DFT results

At the r2SCAN+DMFT at 600 K with a fixed double counting, paramagnetic level, HPd6Tl2 (P4/mmm) shows a DMFT spectral gap in the paramagnetic state of 0.0 eV, a DMFT mass enhancement of 1.03, a γ per formula unit (DMFT) of 5.3 mJ/(mol K²), a largest single-axis instantaneous local moment from dynamical mean-field theory of 0.66 Bohr magnetons and a largest long-lived local moment along one axis in paramagnetic DMFT of 0.02 Bohr magnetons.
At the DFT-r2SCAN level, Ca2CuSe3 (Pnma) shows a total magnetic moment per atom of 0.0 μB per atom.
At the DFT-r2SCAN level, Li3Ni2Sc (P3) shows a V/N of 16 Å^3/atom.
According to r2SCAN+rVV10, Mn4HTe2Br3 (P3m1) (remark: the magnetic order is undecided) has a maximum atomic magnetic moment μ_max of 4.54 Bohr magnetons, a magnetization of 0.00 T and an energy by which FM order is favored over the best competing order of -108 meV per magnetic atom.
According to r2SCAN+U, CaFe8O16Zn3 (100) (C2) (remark: may be polar) has a surface energy σ of 1.2 J/m2.
According to DFT-r2SCAN, Al2Si2Zn (P3) has an enthalpy of formation of 0.1 eV/atom.
According to r2SCAN+rVV10, O6Sn2Ta (Pnna) has a total magnetic moment per atom of 0.0 μB per atom.
At the DFT-r2SCAN level, Ba3Bi4Sn3 (Cmmm) shows a crystal density of 7.41 g/cm³, a formation energy ΔEcp relative to the most competing phases of 131 meV atom⁻¹, a crystal binding energy relative to isolated atoms of 3.06 eV/atom and a density of states at the Fermi level of 0.55 per eV per atom.
According to rev-vdW-DF2, PdS3Si (Cmmm) has a V/N of 21 Å^3/atom.
According to r2SCAN+rVV10, Cd3S2Se (Cc) has a bulk modulus B of 60 GPa.
At the r2SCAN+U level, Ni2O5Zr (P1) shows a V/N of 11 Å^3/atom.
At the DFT-PBEsol level, AsFeMg (P4/nmm) shows an enthalpy of formation of -0.3 eV/atom.
According to DFT-r2SCAN, Au5Cr (C2/m) has a calculated band gap Eg of 0.0 eV.
At the DFT-r2SCAN level, Li2Nb3O3 (Amm2) shows a V/N of 12 Å^3/atom.
At the DFT-r2SCAN level, CNNbW (Pmm2) shows a bulk modulus B of 365 GPa.
According to DFT-HSE06, lithium iodide (P63mc) has a calculated Eg^dir of 5.41 eV and a calculated band gap with SOC of 5.05 eV. Measurements on LiI (P63mc) find an optical gap of 6.12 eV (film, exciton spectrum).